When Mg2Ge3O8 (P4_332) is calculated with HSEsol, the theoretical smallest direct band-gap energy E_g,dir is 5.55 eV, the theoretical band-gap energy (incl. SOC) is 5.50 eV, the calculated density is 4.77 g/cm³ and the formation energy ΔE_cp relative to the most competing phases is 42 meV atom⁻¹.
We ran DFT-r2SCAN on the (01-12) surface plane of Ta12Ca7SiO38 (R3) (remark: perhaps lowered by a distortion) and found that its γ_surf is 0.9 J/m².
When a dilute Sb solute in FeCo3B4 (Pm) is calculated with DFT-r2SCAN, the solution enthalpy ΔH_sol of antimony is 5.44 eV, the Sb solution enthalpy at saturation is 5.44 eV and the ΔV per Sb atom is 9.6 Å^3.
When AgGaTe2 (I-42d) is calculated with derived from a search for surface states (r2SCAN+rVV10) (remark: may differ on a face or cut of like energy), the surface band gap as a percentage of the bulk gap at the semi-local level is 100 %.
We ran DFT-r2SCAN on Ga2FeMn (P4/mmm) and found that its formation energy is -0.2 eV/atom.
We ran DFT-HSE06 on Pb2Bi2Po2S3 (P-3m1) and found that its theoretical VBM–CBM gap is 0.6 eV.
When the (010) surface plane of brownmillerite-type C2A is calculated with the study of adsorption in HSE06+D4 (starting from r2SCAN's structures), the HSE06-D4 adsorption energy of NH3 is -1.84 eV.
When Be8Cd7PbO16 (I-4) is calculated with r2SCANh, the volume per atom is 10 A^3/atom.
When a Ga dopant on a Si site (GaSi) in CdBeSi2As4 (I-4) is calculated with a hydrogen-like model (on r2SCAN's band mass) (remark: a hydrogen-like estimate), the acceptor level above the VBM is 0.03 eV and the depth of the defect's deepest level from the nearer band edge is 0.03 eV.
When TaHf5N6 (C2/m) is calculated with DFT-r2SCAN, the Wulff shape elongation is 1.01, the equilibrium morphology flatness is 1, the area fraction of the dominant facet family in the Wulff shape is 67 %, the Wulff-averaged surface energy is 1.567 J/m² and the formation energy of a 5 nm nanoparticle is -1.571 eV/atom.
We ran DFT-r2SCAN on CaY4Zn5 (P4/mmm) (face: (0 0 1)) and found that its γ_(001) for the most stable termination is 0.51 J/m² and its Φ_(001) (most stable termination) is 3.10 eV.
When HgAs2O6 (P-31m) is calculated with DFT-r2SCAN, the volume per atom is 12 A^3/atom. Experiment gives it a volume of 11.28 Å³/atom (293 K, diffraction).
When NiMoB2 (Pnma) is calculated with DFT-r2SCAN, the modulus of rigidity is 161 GPa and the Young modulus is 411 GPa.
When AgI (F-43m) is calculated with r2SCAN+rVV10, the electron DOS mass is 0.20 mₑ, the hole density-of-states effective mass is 2.15 mₑ, the minimum CB to CB+1 separation ΔE_min around the CBM is 4.36 eV, the electron effective mass in the lightest direction is 0.21 mₑ, the effective electron mass m_n* in the direction of largest mass is 0.21 mₑ and the splitting between the spin-up and spin-down conduction band minima is 0.00 eV. Experimentally, AgI (phase not stated) has an electron mass of 0.53 m_e (weighted average over directions).
We ran r2SCAN+rVV10 on the (010) surface of LaTh2As3 (Immm) and found that its γ_surf is 1.0 J/m².
When the (010) surface of CaRuO3 (Pnma) is calculated with RPBE, the adsorption energy of atomic oxygen at the GGA-RPBE level is 1.29 eV.
When AuK2Sb (Cmcm) is calculated with r2SCAN+rVV10, the bulk modulus B is 21 GPa.
When Zn2Si2AsP3 (C2) is calculated with DFT-r2SCAN, the calculated density is 3.77 g/cm³, the formation energy ΔE_cp relative to the most competing phases is 4 meV atom⁻¹ and the cohesive energy E_c is 3.53 eV/atom.
When the (001) surface plane of ZnPt5P (P4/mmm) is calculated with RPBE, the adsorption energy of atomic oxygen at the GGA-RPBE level is 0.16 eV, the adsorption energy of atomic carbon at the GGA-RPBE level is 2.09 eV and the DFT-RPBE ΔΔE_ads(C − O) is 1.932 eV.
When the neutral Mg vacancy (VMg) in lithium magnesium germanate (Pc) is calculated with DFT-r2SCAN, the net moment change per monovacancy (ΔM_vac) is 0.00 μ_B.
When Cu2YSi2 (I4/mmm) is calculated with r2SCAN, from the Fermi surface, the mean intraband plasma frequency is 4.98 eV.
When Mn2AgZn9 (P4/mmm) is calculated with DFT-r2SCAN, the bulk modulus B is 97 GPa.
We ran the study of doping limits (r2SCAN, against HSE06's band edges) on Ga4In2O9 (C2/m) and found that its p-type dopability limit above the valence band edge is 0.84 eV and its n-type dopability limit below the conduction-band minimum (CBM) is -1.46 eV.
When Hg5Te4S (R3m) is calculated with r2SCAN+rVV10, the bulk modulus B is 45 GPa.
When MoSn7Ag16Te16Se8 (Pm) is calculated with r2SCAN+rVV10, the formation energy is -0.1 eV/atom.
We ran DFT-r2SCAN on GaMn (P2_1) and found that its largest local moment is 3.52 μ_B and its absolute spin polarisation at the Fermi level is 0.00 %.
We ran r2SCAN+rVV10 on Pd3Se4 (Fd-3m) and found that its magnetic moment per atom is 0.0 μB per atom.
We ran DFT-r2SCAN on the (001) surface plane of anti-K2NiF4-type Ca4Sb2O and found that its r²SCAN adsorption energy E_ads of molecularly adsorbed H2O is -0.86 eV.
When CsAgZrTe3 (Cmcm) is calculated with the study of doping limits (r2SCAN+rVV10, against HSE06's band edges), the p-type dopability limit above the valence band edge is -0.31 eV.
We ran DFT-r2SCAN on Bi2Pt2Ba (P2_1/m) and found that its formation energy is -0.7 eV/atom.
We ran DFT-HSE06 on La4SrON4 (I4/mmm) and found that its theoretical smallest direct band-gap energy E_g,dir is 1.04 eV and its theoretical band-gap energy (incl. SOC) is 0.85 eV.
When the (10-1) surface plane of alpha-hafnium oxyphosphate (C2/m) is calculated with the study of adsorption in HSE06+D4 (starting from r2SCAN+rVV10's structures), the H adsorption energy (HSE06+D4) is 1.85 eV.